First-principles data

formula  symmetry  case  theory  calculated largest eigenvalue gap in the neighborhood of the Fermi level [eV]  calculated energy gap between occupied and unoccupied states [eV]  experimental value
monoclinic ordered In0.25Ga0.25Al0.5N  Pm  neutral point defect Ga_Al (site 1 of 2), 32-atom cell  DFT-PBE  1.807  1.807  -
CdSnO3  C2/m  -  PBE0@PBE  2.759  2.759  CdSnO3 (Pnma): band gap 3.0 eV (powder)
hexagonal MoSSe  P-6m2  neutral point defect S_i, 24-atom cell  PBE0@PBE  1.598  1.598  MoSSe (P3m1): band gap 1.96 eV (film, 1 layer, 13 K, scanning tunnelling spectroscopy)
YScSi2O7  C2  Ga substituting for Si, 1 in 6  DFT (r2SCAN)  4.776  0.490  -